DFT results

With DFT-r2SCAN, we obtain for monoclinic KNaSiO₃ (C2/m) an E_f of -2.5 eV per atom.

Calculations on orthorhombic NaIO₂F₂ (Cmcm) with DFT-r2SCAN yield an E_f of -1.5 eV per atom. Experimentally, it has a formation enthalpy of -848.7 kJ/mol (298 K, solution calorimetry).

With DFT-r2SCAN, we obtain for NaAgTe (Pnma) an E_f of -0.7 eV per atom.

With DFT-r2SCAN, we obtain for monoclinic Y₁₁Mg₂Ni₆ (Cm) an E_f of -0.2 eV per atom.